ordered CuInTe1.5S0.5 (#5) by r2SCAN (remark: doubtful: it includes the strain energy of another functional's geometry) -> formation energy -0.42 eV/atom
CuAg2GeSe4 (#82), on the lattice of Ag2CuSnSe4 by PBEsol -> density of states within about 0.2 eV of the Fermi level 0.670 states/eV per atom
Pd2PtAl5 (#139) by optPBE-vdW -> elastic constant C33 145.4 GPa, elastic constant C44 49.34 GPa, Poisson's ratio (Hill average) 0.332, longitudinal speed of sound in a polycrystal 5.058 km/s, transverse speed of sound in a polycrystal 2.536 km/s, elastic Debye temperature 343.0 K
MnK2S2 (#72), -0.75% uniaxial strain along [100] by PBEsol -> hole mass (harmonic mean over directions) 0.959 m_e, largest spin moment on one atom 4.057 μB, energy relative to the unstrained cell 0.162 meV/atom, uniaxial stress, positive in tension -0.172 GPa; vs expt.: unstrained MnK2S2 (orthorhombic MnK2S2 type, Ibam): ordered moment = 2.279 μB (single crystal, for Mn, 4 K, single-crystal neutron diffraction)
ordered RbTe0.75Se0.25 (#6), -1.5% biaxial strain in the (001) plane by PBEsol -> volume 36.0 Å³/atom
ordered Y2Ga0.5Al0.5N3 (#12) by MS2 -> mean electron effective mass 0.33 m_e
AgCo7Ta4 (#166), -1% uniaxial strain along [1-100] by EAM (force field) -> energy relative to the unstrained cell 0.740 meV/atom, uniaxial stress, positive in tension -1.729 GPa
Nb3HfO8 (#166), +2% biaxial strain in the (0001) plane by PBEsol+DMFT (remark: doubtful: the run may have ended in a false, metastable or unconverged electronic or spin state) -> largest lasting moment of a d shell in the paramagnet 0.812 μB, largest instantaneous moment of a d shell 1.589 μB, mass enhancement of the quasiparticles 2.055